compound & symmetry & case & measured & functional & remark & result \\
\hline
Ta2O5 & Pmmn & (010) surface, 19.5 Å film & - & MACE-MPA-0 (machine-learned potential) & - & surface energy per unit area 0.69 J m⁻² \\
Ta3W2C5 & Immm & - & - & revPBE & - & computed bandgap energy 0.00 eV \\
orthorhombic NbO$_4$Ti (010) & Cmmm, No. 65 & slab thickness = 10.0 Å & - & DFT-LDA & - & average nearest-neighbour interatomic distance 1.913 Å; distance between the top and bottom atomic planes of the slab 9.192 Å; minimum distance between any two atoms 1.808 Å \\
β-GaS & - & neutral Ga interstitial, Ga-rich limit, 32-atom supercell & - & DFT-LDA & doubtful: it includes the strain energy of another functional's geometry & formation energy 1.38 eV \\
trigonal ordered In$_{0.75}$Ga$_{0.25}$N & P3m1, No. 156 & substitutional Al on the Ga site, substituted fraction x = 1/4 & - & HSE03 & - & computed max. energy gap near E$_F$ 0.747 eV; computed HOMO-LUMO gap 0.747 eV \\
trigonal Cd$_3$Se$_2$Te$_2$Zn (11-20) & P3m1, No. 156 & slab thickness = 11.1 Å & - & PBE0@PBE & - & computed E$_g$^dir 2.584 eV \\
trigonal S$_8$Se$_2$Sn$_4$Zr & P3m1, No. 156 & - & - & PBE+D3(BJ) & - & lattice constant a 3.695 Å; c 29.16 Å \\
tetragonal As$_2$BaFe$_2$ (101) & I4/mmm, No. 139 & slab thickness = 7.5 Å & As2BaFe2 (122-type iron arsenide, I4/mmm): work function = 1.8 eV ((001) face, photoemission spectroscopy) & GGA-PBEsol & doubtful & WF 3.19 eV \\
orthorhombic Nb$_2$W$_3$ & Fmmm, No. 69 & neutral vacancy on the W sublattice (8-fold site), Nb-rich limit, 35-atom supercell & - & GGA-PBE & - & formation energy 3.93 eV \\
BiSb3Se3Te3 & Cm & As substituting for Se (site 2 of 3), 1 in 9 & - & PBEsol+D3 & doubtful & net magnetic moment of the simulation cell (spin only) 0.000 Bohr magnetons; largest on-site spin moment 0.000 Bohr magnetons \\
Ba2LaCu2TaO8 & P4/mmm & neutral Ta-on-Cu antisite, 28-atom cell & - & GGA-PBEsol & - & mean outward displacement of first-shell atoms from the defect site -0.065 Å; largest atomic shift in the host crystal 0.254 Å \\
rock salt MgSe (110) & - & slab thickness = 9.7 Å & - & r²SCAN+D3(BJ) & - & surface energy per unit area 1.05 J m⁻² \\
monoclinic GaIn$_2$Sb$_3$ & Pm, No. 6 & substitutional Ge on the Sb site (site 2 of 6), substituted fraction x = 1/12 & - & r2SCAN meta-GGA & - & lattice constant a 7.805 Å; unit-cell parameter b 4.497 Å; c 11.08 Å; ⟨d$_{NN}$⟩ (dopant site, 4-fold coordination) 2.592 Å; atomic volume change ΔΩ/Ω$_0$ -2.065 % \\
monoclinic MoNb$_2$W$_2$ (100) & C2/m, No. 12 & slab thickness = 6.5 Å & - & PET-MAD-S 1.6 (machine-learned potential) & - & surface energy per unit area 2.92 J m⁻² \\
tetragonal Ge$_2$LaPd$_2$ (100) & I4/mmm, No. 139 & slab thickness = 6.5 Å & - & PET-OMat-S (machine-learned potential) & - & surface energy per unit area 1.02 J m⁻² \\
rhombohedral AlGa$_2$In$_2$P$_5$ (11-20) & R3m, No. 160 & slab thickness = 6.0 Å & - & GGA-PBEsol & - & average nearest-neighbour interatomic distance 2.375 Å; distance between the top and bottom atomic planes of the slab 4.642 Å; minimum distance between any two atoms 2.319 Å \\